Simulation summary

Q: What does r²SCAN+D3(BJ) give for trigonal ordered Hf₀.₅Zr₀.₅S₂ (space group No. 156)?
A: The crystal density is 4.850 g/cm³, the average nearest-neighbour interatomic distance is 2.549 Å, the lattice constant a is 3.648 Å, the length of lattice vector c is 11.82 Å and the avg. NN distance at the Zr site (6 neighbors) is 2.557 Å.

Task: estimate the DFT (r2SCAN) result for Ag5SnPbO6 (space group P312).
Answer: average DOS within approximately ±0.4 eV of the Fermi level 0.116 states/eV per atom

Task: estimate the SevenNet-l3i5 (machine-learned potential) result for monoclinic In₂Ga₃AlSb₆ (space group No. 8).
Answer: B_0 33 GPa

Task: estimate the DFT-PBE result for rhombohedral ordered In₀.₈Al₀.₂P (space group No. 160).
Answer: cell volume per atom 25 Å³ per atom

Q: What does DFT-PBE give for cubic IrCo₃ (space group No. 221)?
A: The net magnetization is 1.3 Bohr magnetons per atom.

Task: estimate the r²SCAN+rVV10 result for orthorhombic ZnSiO₃ (space group No. 44) (initial space group Cm) (remark: doubtful: it includes the strain energy of another functional's geometry).
Answer: relative energy E_rel (reference: Imm2 structure) -0.020 meV per atom

Task: estimate the DFT (r2SCAN) result for trigonal Nb₅MoC₃N₃ (space group No. 156).
Answer: lattice constant a 3.013 Å, length of lattice vector c 16.51 Å, crystal density 8.174 g/cm³, average nearest-neighbour interatomic distance 2.186 Å, shortest Nb–X distance (X in the first shell) 2.162 Å and maximum first-shell Nb–neighbour separation r_max 2.312 Å

Q: What does DFT-PBEsol give for TiHfCN (space group R-3m) (-2% uniaxial strain along [11-20])?
A: The average DOS within approximately ±0.2 eV of the Fermi level is 0.307 states/eV per atom, the strain energy is 6.293 meV per atom and the applied uniaxial stress (σ > 0 for tension) is -9.526 GPa.

Q: What does rev-vdW-DF2 give for monoclinic ordered GeS₀.₅Se₀.₅ (space group No. 11) (-1.5% uniaxial deformation along [010])?
A: The maximum first-shell Se–neighbour separation r_max is 2.603 Å and the mean ε_trans is 0.726 %.

Task: estimate the WC result for monoclinic B₄AsSb₃ (space group No. 8) (under 0.5 GPa pressure).
Answer: calculated direct band gap 1.165 eV

Task: estimate the DFT (r2SCAN) result for tetragonal YSc₂InN₄ (space group No. 119) (-3% [001] uniaxial strain, lateral dimensions fixed).
Answer: calculated direct band gap 1.055 eV

Task: estimate the rev-vdW-DF2 result for orthorhombic GeSe (-4.5% uniaxial deformation along [001]).
Answer: cell volume per atom 23 Å³ per atom
In experiments on unstrained GeSe (Pnma), the volume is 22.91 Å³/atom (diffraction).